DFT results

PET-OMat-S (machine-learned potential) gives NiO [P42/mmc] a V/N of 10 A^3/atom. In experiments on NiO (Fm-3m), the volume is 9.12 Å³/atom (diffraction). PBE predicts that Ta<sub>3</sub>As<sub>5</sub> [Pmmm] (P = 12 GPa) has a N(E) within ~0.2 eV of E<sub>F</sub> of 0.522 states/eV per atom. HSE06@PBE gives perovskite MgGeO3 [Pnma] (+1.5% uniaxial strain along [001]) a calculated bandgap of 4.6 eV. In experiments on unstrained MgGeO3 (Pbca), the optical gap is 5.68 eV (polycrystal, 295 K, diffuse reflectance). PBEsol predicts that Tl2SiF6 [Fm-3m] (-2% biaxial strain in the (111) plane) has an a-axis length of 8.373 Å, a ρ<sub>calc</sub> of 6.242 g cm⁻³, a ⟨d<sub>NN</sub>⟩ of 1.980 Å, a shortest F–neighbor distance in the first coordination shell of 1.704 Å, a maximum distance from F to its first-shell neighbors of 1.704 Å and an ε<sub>⊥</sub> (normal to the (111) plane) of 2.610 %. In the lab, unstrained Tl2SiF6 (Fm-3m) shows a = 8.475 Å (single crystal, 100 K, single-crystal X-ray diffraction) and a density of 5.72 g/cm³. r2SCAN predicts that Pd<sub>6</sub>Ge<sub>2</sub>Si [P-6] ((0001) in-plane biaxial strain of -3.6%) has an ε<sub>⊥</sub> (normal to the (0001) plane) of 5.887 %. LDA gives Li<sub>2</sub>SrGa<sub>2</sub> [I4/mmm] ((001) in-plane biaxial strain of +3%) a N(E) within ~0.2 eV of E<sub>F</sub> of 0.324 states/eV per atom. MACE-MPA-0+D3(BJ) (machine-learned potential) predicts that TiSi3O8 [C2] has a V/N of 16 A^3/atom. PBEsol gives Sb<sub>2</sub>Si<sub>2</sub>O<sub>7</sub> [Fd-3m] a VRH Poisson's ratio of 0.313, a polycrystalline longitudinal sound velocity of 7.660 km/s, a transverse sound velocity v<sub>t</sub> of the polycrystalline aggregate of 3.996 km/s and a θ<sub>D</sub> from the mean sound velocity of 608.3 K. PBE predicts that Ta<sub>5</sub>NbC<sub>6</sub> [P-3m1] has an a-axis length of 3.164 Å, a c-axis length of 15.53 Å, a ρ<sub>calc</sub> of 13.19 g cm⁻³ and a ⟨d<sub>NN</sub>⟩ of 2.235 Å. r2SCAN gives Zr<sub>3</sub>SnO<sub>8</sub> [Immm] a wavenumber of the lowest-lying optical phonon at the Brillouin zone centre (negative if imaginary) of 69.30 cm^-1, a direction-averaged optical dielectric constant of 4.505 and a polarization-averaged long-wavelength refractive index of 2.123. PBEsol predicts that a nanosheet of ordered ZrS<sub>0.5</sub>Se<sub>1.5</sub> has a CBM depth below vacuum of 5.3 eV. r2SCAN predicts that Ta2NbWRu4 [P4mm] (4 GPa) has a V/N of 15 A^3/atom. PBE gives alpha-MoSi2 [I4/mmm] (-1.5% biaxial strain in the (110) plane) a N(E) within ~0.2 eV of E<sub>F</sub> of 0.081 states/eV per atom, a strain energy per atom of 10.75 meV/atom and an average in-plane stress (tensile positive) of -8.640 GPa. HSEsol predicts that Ti<sub>6</sub>AlN<sub>7</sub> [C2/m] has a calculated bandgap of 0.0 eV. PBEsol gives Mg3Cd5O8 [P3m1] (on the lattice of Mg3Zn5O8) a ⟨d<sub>NN</sub>⟩ of 1.935 Å and a ⟨d⟩ from the Cd site to its 4 NNs of 2.045 Å. HSE06 predicts that ordered Hf<sub>0.75</sub>Zr<sub>0.25</sub>Se<sub>2</sub> [C2/m] has a calculated bandgap of 1.1 eV. LDA gives bct C [I4/mmm] a K<sub>0</sub> of 434 GPa. Experimentally, C (diamond, Fd-3m) has a bulk modulus of 444.8 GPa (Brillouin scattering). MACE-MPA-0 (machine-learned potential) gives CoAgAl<sub>5</sub> [Cm] a Hill shear modulus of 31.22 GPa, a Hill Young's modulus E<sub>H</sub> of 83.92 GPa, a VRH Poisson's ratio of 0.344, a polycrystalline longitudinal sound velocity of 5.279 km/s, a transverse sound velocity v<sub>t</sub> of the polycrystalline aggregate of 2.574 km/s and a θ<sub>D</sub> from the mean sound velocity of 347.6 K. GFN1-xTB (tight binding) predicts that Ti<sub>3</sub>NbC<sub>4</sub> [P-43m] (-2% strain applied along the [110] axis) has a strain energy per atom of 1.334 meV/atom and a uniaxial stress σ (positive in tension) of -1.889 GPa. PBEsol predicts that In<sub>5</sub>P<sub>3</sub>Bi<sub>2</sub> [I-4m2] (at the lattice parameters of In<sub>5</sub>P<sub>3</sub>Sb<sub>2</sub>) (remark: doubtful) has a N(E) within ~0.2 eV of E<sub>F</sub> of 0.027 states/eV per atom. PBE+D3(BJ) predicts that VPtS<sub>2</sub>Se<sub>2</sub> [Pm] has a V/N of 19 A^3/atom. PET-OMat-S (machine-learned potential) gives In3GaAs3Bi [Amm2] a formation energy of -0.1 eV atom⁻¹. r2SCAN predicts that HfVO4 [Cmmm] (+2.25% uniaxial strain along [001]) has a largest on-site spin moment of 1.021 μB. PBE predicts that a nanosheet of MoSSe has a formation energy of -0.8 eV atom⁻¹. PBEsol gives CoNi<sub>3</sub>O<sub>4</sub> [P2/m] (+0.75% strain applied along the [100] axis) a V/N of 9 A^3/atom. r2SCAN predicts that a sheet of HfPtS2Se2 (+1.6% biaxial strain in its plane) has a strain energy per atom of 4.708 meV/atom and an avg. in-plane σ<sub>2D</sub> (tension > 0) of 1.293 N/m. PBE predicts that a nanosheet of PtZrTiS<sub>6</sub> (in-plane strain: +0.75%, biaxial) has a CBM depth below vacuum of 5.3 eV. PBEsol gives PbSnAs<sub>2</sub> [I-42d] a V/N of 28 A^3/atom. PBEsol gives Cd<sub>2</sub>P<sub>2</sub>O<sub>7</sub> [C2/m] a V/N of 13 A^3/atom. In experiments on Cd2P2O7 (P-1), the volume is 12.12 Å³/atom (292 K, diffraction). PBEsol predicts that ordered Zr<sub>0.5</sub>Ti<sub>0.5</sub>O<sub>2</sub> [Cm] (-1.6% strain applied along the [010] axis) (remark: doubtful) has a hole effective mass (harmonic mean over directions) of 4.121 m_e. HSE06@PBE gives ordered Bi<sub>2</sub>S<sub>1.5</sub>Te<sub>1.5</sub> [Cm] a calculated smallest valence-to-conduction band gap at the same k-point of 0.720 eV. When Bi2S1.5Te1.5 (alloy, R-3m) is measured, the band gap is 0.2 eV (ARPES at 10-80 K). LAK predicts that double perovskite Ba<sub>2</sub>CaIrO<sub>6</sub> (remark: doubtful: it includes the strain energy of another functional's geometry) has a formation energy of -2.5 eV atom⁻¹.